Compound & Symmetry & System & Method & Remark & Largest local magnetic moment (spin contribution) [Bohr magnetons] & expt. \\
\hline
eulytine (bismuth orthosilicate) & - & W-for-Bi substitution, 1 in 8 & r2SCAN+rVV10 & doubtful: the result may have an error that comes from the set-up or the analysis & 1.562 & - \\
MgTl2MnF6 & Fm-3m & - & r2SCAN+rVV10 & - & 4.440 & - \\
Al1 O4 V1 Zn1 & Imma & - & HSE12 & - & 1.664 & - \\
Gd1 Ni2 & Fd$\bar{3}$m & - & HSE03 & - & 7.386 & - \\
rhombohedral bismuth ferrite & R3c & - & r2SCAN+rVV10 & - & 3.874 & ordered moment = 4.11 μB (rhombohedrally distorted perovskite, single crystal, for Fe) \\
Mn1 Pt2 Se6 & C2/m & two-dimensional structure, 1 layer & HSE06 & - & 3.692 & - \\
plutonium oxybromide(100) surface & P4/nmm & 8.1 Å film & PBEsol+U & - & 4.295 & - \\
MgMnTe2 & P-4m2 & - & CAM-B3LYP & not the ground state & 4.480 & - \\
α-arsenic tritelluride & - & Cr-for-Te substitution (site 3 of 3), 1 in 18 & HSE06+D3(BJ) & - & 3.557 & - \\
Br6 La1 Pu1 & P$\bar{3}$ & - & BEEF-vdW & - & 5.052 & - \\
FeVO4 & I-4m2 & - & EV93 & - & 3.824 & FeVO4 (P-1): ordered moment = 4.51 μB (for Fe, the largest of three sites, along the ellipse's major axis, at 2 K, by neutron diffraction) \\
Fe1 K1 O4 Rb1 Tl1 & I$\bar{4}$ & - & rSCAN & not the ground state & 3.893 & - \\